Compound; Symmetry; Theory; Remark; Formation energy [eV/atom]; observed
Fe₃Ni₂; C2/m, no. 12; WC; doubtful: it includes the strain energy of another functional's geometry; 0.00; -
Ga₁₀AlInP₁₀As₂; P1, no. 1; GGA-PBE; doubtful: it includes the strain energy of another functional's geometry; -0.24; -
ordered Si₀.₅Ge₀.₅; R-3m, no. 166; GGA-PBE; -; 0.02; -
Bi₄AsSe₄Br; C2/m, no. 12; PBE+D3(BJ); -; -0.32; -
BiGaO₃; R32, no. 155; SevenNet-0 (machine-learned potential); -; -1.42; -
α-quartz GeO2; P3221; PBEsol+D3; doubtful: it includes the strain energy of another functional's geometry; -1.66; formation enthalpy -131.7 kcal/mol (quartz type)
δ′-dititanium nitride; -; MACE-MPA-0 (machine-learned potential); -; -1.33; Ti2N (P42/mnm): formation enthalpy -397.4 kJ/mol (handbook value quoted as experimental)
Hf₅ZrC₂N₄; Cmmm, no. 65; GGA-PBE; -; -1.55; -